2H-SiGe, Sb at the Ge position (Sb_Ge), 1 in 18
functional: DFT-LDA
calculated widest gap near the Fermi level: 0.356 eV
calculated gap between filled and empty levels: 0.000 eV
observed: Si0.5Ge0.5 (alloy, amorphous): optical gap = 1.45 eV (film, hydrogenated a-Si,Ge:H, about 50 at.% Ge, glow discharge, Tauc plot)

Al5Ga3As8 (space group No. 156), Sn at the Ga position (Sn_Ga) (site 2 of 3), 1 in 9
functional: DFT (PBEsol)
remark: doubtful
calculated widest gap near the Fermi level: 0.523 eV

Sn3GeO8 (space group Pmmm), neutral H interstitial, 24-atom cell
functional: r2SCAN meta-GGA
calculated widest gap near the Fermi level: 1.668 eV
calculated gap between filled and empty levels: 0.000 eV

WSeTe, Nb at the W position (Nb_W) in a sheet, 25% Nb
functional: DFT (PBEsol)
calculated widest gap near the Fermi level: 1.213 eV
calculated gap between filled and empty levels: 0.000 eV

Cd2GeSiO6 (space group R3), Bi substituting for Si, 1 in 4
functional: WC
remark: doubtful
calculated widest gap near the Fermi level: 0.773 eV

ZnMgSi2N4 (space group No. 4), O at the N position (O_N) (site 2 of 4), 1 in 16
functional: PW91
calculated widest gap near the Fermi level: 3.002 eV
calculated gap between filled and empty levels: 0.000 eV

AlGa4P5 (space group No. 119), Ge at the P position (Ge_P) (site 2 of 3), 10% Ge
functional: DFT (PBEsol)
calculated widest gap near the Fermi level: 1.053 eV
calculated gap between filled and empty levels: 0.000 eV

AlIn2PAs2 (space group No. 8)
functional: DFT (PBEsol)
calculated widest gap near the Fermi level: 0.555 eV
calculated gap between filled and empty levels: 0.555 eV

GeSi2N4 (space group No. 6), In at the Si position (In_Si) (site 4 of 4), 1 in 8
functional: DFT (PBE)
remark: doubtful: the moment doesn't fit the electron count, so bands are partly filled on this k-mesh
calculated widest gap near the Fermi level: 2.823 eV
calculated gap between filled and empty levels: 0.000 eV

Zn2MgO3 (space group No. 156), under +0.75% of biaxial strain in the (0001) plane ({111} on the underlying cubic axes)
functional: PBE+D3(BJ)
calculated widest gap near the Fermi level: 1.382 eV
calculated gap between filled and empty levels: 1.382 eV
observed: Zn2MgO3 (alloy, P63mc): band gap = 3.99 eV (film, optical transmission)

ScBaO2I (space group No. 15)
functional: PW91
calculated widest gap near the Fermi level: 3.030 eV
calculated gap between filled and empty levels: 3.030 eV

HfTiO4 (space group P21/m), neutral O vacancy (2-fold site), 24-atom cell
functional: DFT (PBE)
calculated widest gap near the Fermi level: 2.827 eV
calculated gap between filled and empty levels: 0.305 eV
observed: HfTiO4 (orthorhombic, Pbcn): optical gap = 3.42 eV (film, annealed, indirect allowed transition, XPS Hf:Ti 0.38:0.62, optical absorption)

GeSb2Se4 (space group No. 160)
functional: rev-vdW-DF2
calculated widest gap near the Fermi level: 0.261 eV
calculated gap between filled and empty levels: 0.261 eV

AlGaZnO4 (space group No. 74), In at the Zn position (In_Zn), 1 in 4
functional: HSE06 hybrid DFT
calculated widest gap near the Fermi level: 3.833 eV
calculated gap between filled and empty levels: 0.000 eV

NbTaO5 (space group No. 25), Sn at the Ta position (Sn_Ta) (5-fold site), 1 in 4
functional: DFT (PBE)
calculated widest gap near the Fermi level: 1.934 eV
calculated gap between filled and empty levels: 0.000 eV

FeMgCaH6 (space group No. 216)
functional: mBJ
calculated widest gap near the Fermi level: 2.948 eV
calculated gap between filled and empty levels: 2.948 eV

Ta2LiKO6 (space group No. 5), neutral Ta-site vacancy (V_Ta) (site 1 of 2), 30-atom cell
functional: DFT (PBEsol)
remark: doubtful: the moment doesn't fit the electron count, so bands are partly filled on this k-mesh
calculated widest gap near the Fermi level: 2.972 eV
calculated gap between filled and empty levels: 0.000 eV

Na2GeO3 (space group Cm), Ga substituting for Ge, 1 in 6
functional: DFT (PBEsol)
calculated widest gap near the Fermi level: 2.942 eV
calculated gap between filled and empty levels: 0.000 eV

1T-HfS2 (space group P-3m1), Lu substituting for Hf, under +3% of biaxial strain in the (0001) plane, 1 in 9
functional: revPBE
calculated widest gap near the Fermi level: 1.073 eV
calculated gap between filled and empty levels: 0.000 eV
observed: undoped HfS2 (P-3m1): band gap = 1.9 eV

InAlSb2 (space group P3m1), neutral Al-on-In antisite, 36-atom cell
functional: r2SCAN meta-GGA
calculated widest gap near the Fermi level: 0.943 eV
calculated gap between filled and empty levels: 0.943 eV

cotunnite (plumbous chloride) (space group No. 62), neutral Cl-site vacancy (V_Cl) (4-fold site), 24-atom cell
functional: PW91
calculated widest gap near the Fermi level: 2.439 eV
observed: undoped PbCl2 (orthorhombic, Pnma): band gap = 4.88 eV (298 K)

SnSi5 (space group No. 157), neutral Si-on-Sn antisite (Si_Sn), 36-atom cell
functional: HSE06@PBE
calculated widest gap near the Fermi level: 1.014 eV
calculated gap between filled and empty levels: 1.014 eV

Ag2S (space group Cmcm), Au substituting for Ag (3-fold site), 1 in 16
functional: GLLB-SC
calculated widest gap near the Fermi level: 1.805 eV
calculated gap between filled and empty levels: 1.805 eV
observed: undoped Ag2S (α): band gap = 0.9 eV (bulk, approximate)

ZrHfBa2O6 (space group No. 123), N at the O position (N_O) (next to 2 Hf), 1 in 18
functional: DFT (PBEsol)
remark: doubtful
calculated widest gap near the Fermi level: 2.280 eV